Calculated properties

RuPt6Ag3 (space group #156); r2SCAN; formation energy: 0.03 eV per atom
Cu2HgPbS3Se (space group #8); PBEsol; formation energy: -0.22 eV per atom
Ru2TaVO8 (space group Imm2), +2.4% biaxial strain in the (010) plane; TASK; density of states within about 0.4 eV of the Fermi level: 0.430 states/eV per atom
CuHg2AlTe4 (space group Pmn21); mBJ; onset of strong absorption (10 per μm): 1.909 eV; reflectance at 589 nm: 36.66 %; refractive index at 589 nm: 3.809; extinction coefficient at 589 nm: 0.965; refractive index at 193 nm: 1.624; extinction coefficient at 193 nm: 2.073
Zr4FeN2 (space group #63), AFM stacking of FM (001) layers; HSE06 (remark: doubtful); largest spin moment on one atom: 2.430 μB
SiGe (space group #187), biaxial ε∥ = -0.75%, (10-10) plane; HSE06; lattice constant c: 12.74 Å; density: 3.972 g/cm³; mean distance to the nearest neighbour: 2.377 Å; shortest distance from Ge to its first shell of neighbours: 2.384 Å; longest distance from Ge to its first shell of neighbours: 2.460 Å; strain normal to the (10-10) plane: 0.332 %
Mg2Co2Si (space group #127), same cell size and shape as Mg2Co2Ge; TASK; density of states within about 0.2 eV of the Fermi level: 0.687 states/eV per atom
Zr4ZnCdC (space group #2); HSE06; theoretical band gap: 0.00 eV
Ba3Al2O6 (space group I4/mmm); rMGGAC; hole mass (harmonic mean over directions): 1.157 m_e
LaZn3Al (space group #107), uniaxial strain ∥ [110]: +1.6%; WC; volume: 19.1 Å³ per atom
PtPd2In (space group P4/mmm); PBEsol; elastic constant C13: 170.7 GPa; elastic constant C33: 233.4 GPa; elastic constant C44: 88.70 GPa; Poisson's ratio (Hill average): 0.362; longitudinal speed of sound in a polycrystal: 4.413 km/s; transverse speed of sound in a polycrystal: 2.053 km/s
Rb3NbSe3Te (space group #8), Cm ordering, 53% unlike pairs; HSE06; density: 3.843 g/cm³; mean distance to the nearest neighbour: 2.832 Å
KPrS2 (space group R-3m); PBEsol (remark: doubtful: the cell may not be fully relaxed); mean distance to the nearest neighbour: 2.909 Å; shortest distance from S to its first shell of neighbours: 2.813 Å; longest distance from S to its first shell of neighbours: 2.813 Å
Ga3Al2N2Sb3 (space group #8); r²SCAN+rVV10; density of states within about 0.2 eV of the Fermi level: 0.105 states/eV per atom
ScInPbBr6 (space group P312); PBEsol; elastic Debye temperature: 107.8 K
InAl5P6 (space group #21), biaxial ε∥ = -1.5%, (001) plane; r2SCAN; hole mass (harmonic mean over directions): 0.374 m_e; energy relative to the unstrained cell: 4.135 meV/atom; mean in-plane stress, positive in tension: -2.082 GPa
C2H6Br5SeTa (space group #36), biaxial ε∥ = -0.8%, (100) plane; r²SCAN+D3(BJ) (remark: doubtful); electron effective mass: 3.72 electron masses
Hf2TiTe6 (space group #12); rev-vdW-DF2; volume: 28.8 Å³ per atom
Mg2Al2S3Te2 (space group #164); HSE06+D3; theoretical smallest direct gap: 3.721 eV
SrCa3Hf4Sb8 (space group R-3m); HSE06; density of states within about 0.4 eV of the Fermi level: 0.158 states/eV per atom
TaNbAsBi (space group #8); r2SCAN; mean distance from the Bi site to its 6 nearest neighbours: 2.900 Å
stannous selenide (space group #87); PBEsol; volume: 31.7 Å³ per atom; vs measured: SnSe (Fm-3m): volume 27.27 Å³/atom (diffraction)
Cs3RhCl6 (space group #148); PET-MAD-S 1.6 (machine-learned potential); shear modulus (Hill average): 3.97 GPa; Young's modulus (Hill average): 11.04 GPa; elastic constant C11: 27.97 GPa; elastic constant C12: 13.11 GPa; elastic constant C13: 12.97 GPa; elastic constant C33: 19.33 GPa
HfFe5 (space group #216), biaxially strained by +2% in the (001) plane, cell otherwise fixed; PBEsol; energy relative to the unstrained cell: 10.93 meV/atom; mean in-plane stress, positive in tension: 7.392 GPa
La3Tl (space group Pm-3m); HSE06; density of states within about 0.2 eV of the Fermi level: 1.141 states/eV per atom; mean Fermi velocity: 3.407 10⁵ m/s
VCu2 (space group #71); HSE06; volume: 12.1 Å³ per atom
K2CaBr4 (space group #139); G0W0+BSE; binding energy of the lowest direct exciton: 0.874 eV; energy of the lowest bright exciton: 5.814 eV; refractive index at 589 nm with excitons: 1.708
In6GaAs7 (space group R3); MACE-MPA-0 (machine-learned potential); elastic constant C44: 18.78 GPa; Poisson's ratio (Hill average): 0.321; Vickers hardness (empirical estimate): 3.276 GPa; longitudinal speed of sound in a polycrystal: 3.951 km/s; transverse speed of sound in a polycrystal: 2.028 km/s; elastic Debye temperature: 220.5 K
HgIn4P4S (space group #160); TPSS; hole mass (harmonic mean over directions): 0.141 m_e
BaAg2GeSSe3 (space group Cm), -2.25% uniaxial strain along [100]; HSE06; longest distance from Ge to its first shell of neighbours: 2.355 Å; mean transverse strain: 0.592 %
copper monoxide (space group #160); PET-OMat-S (machine-learned potential); volume: 11.5 Å³ per atom; vs measured: CuO (C2/c): volume 10.13 Å³/atom (diffraction)
NaBaTiBiO6 (space group F-43m); BLYP (remark: doubtful); hole mass (harmonic mean over directions): 1.377 m_e